Computed values

formula; symmetry; case; method; remark; result; experimental value
ordered Hf0.5Ti0.5N; P-6m2; at the lattice parameters of HfZrN2; revPBE; doubtful; mean Fermi speed 3.493 10⁵ m/s; -
Ru2PtNi; P4mm; (001)-plane biaxial strain: -2.4%; DFT-PBEsol; -; volume 13 Å³/atom; -
ordered CdS0.5Se0.5; R3m; -; SevenNet-0+D3(BJ) (machine-learned potential); -; volume 27 Å³/atom; -
CdInAlO4; -; sheet; PBE+D3(BJ); doubtful: the gap is so narrow that the bands may be inverted; hole eff. mass (directional harmonic avg.) 0.590 m_e; -
β-V2N; P-31m; -; PET-OMat-S (machine-learned potential); -; volume 11 Å³/atom; -
AgTaS3; R3c; -; MACE-MPA-0 (machine-learned potential); without LO-TO splitting; highest Γ-point phonon frequency 416 cm^-1; -
ordered Ga0.125Al0.875; P4/mmm; -; PET-OMAD-S (machine-learned potential); -; formation energy from the elements 0.0 eV/atom; -
tellurium; P4/mmm; -; DFT-PBEsol; -; volume 31 Å³/atom; Te (P3121): volume 33.99 Å³/atom (diffraction)
CdZnTiSe4; I-4; (001)-plane biaxial strain: -3%; PET-OMAD-S (machine-learned potential); -; volume 25 Å³/atom; -
HfO2; Pca21; +1.5% biaxial strain in the (001) plane; DFT (LDA); -; volume 11 Å³/atom; unstrained HfO2 (P21/c): volume 11.53 Å³/atom (diffraction)
α-sodium manganese dioxide; -; -; DFT-PBEsol; -; mean distance d_avg of the 6 nearest atoms from the Mn site 2.085 Å; -
hafnium germanate; P-4m2; -; GW (G0W0 from PBE); -; calculated energy band gap 1.9 eV; -
CuAlTe2; -; sheet; DFT-PBEsol; -; electron affinity (EA) 3.4 eV; -
TiSn2SSe5; P3m1; -; PET-OMat-S+D3(BJ) (machine-learned potential); -; formation energy from the elements -0.6 eV/atom; -
Zr3Ge3N8; C2; (100)-plane biaxial strain: -0.5%; DFT-PBEsol; -; "hole eff. mass (directional harmonic avg.) 0.927 m_e; strain-induced change in total energy 0.349 meV per atom; average of the two in-plane principal stresses (tension taken as positive) -0.796 GPa"; -
barium pernitride; C2/c; [100] axis strained uniaxially by -3.6%; PET-OMat-S (machine-learned potential); -; "strain-induced change in total energy 2.532 meV per atom; σ_uniaxial (tensile > 0) -1.200 GPa"; -
ordered PbS0.5Se0.5; P4/nmm; (001)-plane biaxial strain: +1.5%; hybrid DFT (HSE06); -; calculated minimum vertical band gap 0.945 eV; unstrained PbS0.5Se0.5 (alloy, Fm-3m): band gap 0.33 eV (300 K)
ordered Hg0.5Zn0.5Te; P3m1; (0001)-plane biaxial strain: -1.5%; DFT-PBE; -; relative change in the (0001) interplanar spacing 0.914 %; -
CoAlNi; P3m1; -; revPBE; -; "N(E) within ~0.4 eV of E_F 1.006 states/eV per atom; largest on-site spin moment 1.081 μ_B"; -
Zn5S3Se2; I-4m2; -; DFT (r2SCAN); -; "mass density 4.646 g cm⁻³; mean nearest-neighbour distance 2.372 Å; length of lattice vector a 3.889 Å; unit-cell edge length c 27.46 Å; mean distance d_avg of the 4 nearest atoms from the Zn site 2.381 Å"; -
La2NiTiO6; P4/mmm; at the lattice parameters of La2NiAlO6; DFT-PBEsol; -; "mean nearest-neighbour distance 2.022 Å; mean distance d_avg of the 6 nearest atoms from the Ti site 1.890 Å"; -
Ba2FeMoSe6; I4/m; at 4.5 GPa; DFT-PBEsol; doubtful; "length of lattice vector a 6.372 Å; unit-cell edge length c 11.26 Å; mass density 6.544 g cm⁻³; mean nearest-neighbour distance 2.571 Å; min. Se–1NN distance 2.318 Å; maximum first-shell Se–neighbour separation r_max 2.661 Å"; -
Mo3NbS8; Pmm2; -; DFT (LDA); -; N(E) within ~0.4 eV of E_F 0.241 states/eV per atom; -
Ti4CN3; Pmmm; (010)-plane biaxial strain: -2%; PET-MAD-S 1.6 (machine-learned potential); -; "strain-induced change in total energy 15.62 meV per atom; average of the two in-plane principal stresses (tension taken as positive) -13.56 GPa"; -